Computed values

At the HSE06+D3 level, urea (CH4N2O) (space group P-421m) (at 4 GPa) shows a calculated E<sub>g</sub>^dir of 6.929 eV and a reciprocal of the direction-averaged inverse hole effective mass of 4.270 m_e. When CH4N2O (P-421m) at ambient pressure is measured, the optical gap is 6.18 eV (optical data). At the DSH level, double perovskite Sr<sub>2</sub>YTaO<sub>6</sub> shows a calculated E<sub>gap</sub> of 6.61 eV. In experiments on it, the band gap is 4.7 eV (powder, diffuse reflectance). According to r2SCAN, the Cu-In-Au compound Cu<sub>2</sub>In<sub>3</sub>Au<sub>2</sub> (space group No. 12) has an electronic DOS in a window of about ±0.2 eV centered on the Fermi energy of 0.312 states/eV per atom. At the LAK level, InGa<sub>2</sub>BSb<sub>4</sub> (space group No. 160) (remark: doubtful: it includes the strain energy of another functional's geometry) shows a heat of formation of 0.05 eV/atom. At the PET-MAD-S 1.6 (machine-learned potential) level, Ga<sub>4</sub>SbBi<sub>3</sub> (space group No. 160) shows a min. optical phonon freq. at Γ (imag. as negative) of 29.52 1/cm. At the rVV10 level, gallium aluminum sulfide (Ga<sub>7</sub>AlS<sub>8</sub>) (space group No. 156) shows a volume of 22.4 Å^3/atom. At the PBEsol level, Mg4ZnSeTe4 (space group Cm) shows a volume of 30.7 Å^3/atom. At the PBEsol level, Ti3In5 (space group Pmmm) shows a length of lattice vector a of 4.176 angstrom, a b-axis length of 4.286 angstrom, a unit-cell parameter c of 8.621 angstrom, a ρ of 7.724 g/cm^3 and a mean NN distance of 2.935 angstrom. At the HSE06 level, SiGe<sub>3</sub> (space group No. 44) shows a calculated E<sub>g</sub>^dir of 0.771 eV. According to vdW-DF-C09, Ni<sub>6</sub>NAsBi<sub>2</sub> (space group No. 225) has a calculated E<sub>gap</sub> of 0.00 eV. At the PBEsol level, MnP-type MoAs (space group No. 62) (+0.75% uniaxial strain along [010]) shows an electronic DOS in a window of about ±0.2 eV centered on the Fermi energy of 0.571 states/eV per atom, an E(ε) − E(0) of 0.520 meV atom⁻¹ and a longitudinal stress in uniaxial tension (+) or compression (−) of 1.332 GPa. At the optB88-vdW level, potassium iridium sulfide (KIrS<sub>2</sub>) (space group No. 166) shows a reciprocal of the direction-averaged inverse hole effective mass of 0.955 m_e, an isotropic shear modulus μ (Hill approximation) of 44.07 GPa, an E<sub>VRH</sub> of 111.3 GPa, a C11 of 172.9 GPa and a C12 of 50.42 GPa. According to HSE06, the Ni-Ag-Pd-In compound NiAgPd<sub>2</sub>In<sub>2</sub> (space group No. 156) (-1% biaxial strain in the (11-20) plane) has a volume of 16.1 Å^3/atom. At the PBEsol level, calcium zinc selenide (Ca<sub>4</sub>ZnSe<sub>5</sub>) (space group No. 166) shows a volume of 23.9 Å^3/atom. According to OFR2, In<sub>2</sub>BSbAs<sub>2</sub> (space group No. 44) has an electronic DOS in a window of about ±0.2 eV centered on the Fermi energy of 0.126 states/eV per atom. According to WC, Rb<sub>2</sub>GeClBr<sub>3</sub> (space group No. 71) has a heat of formation of -1.55 eV/atom.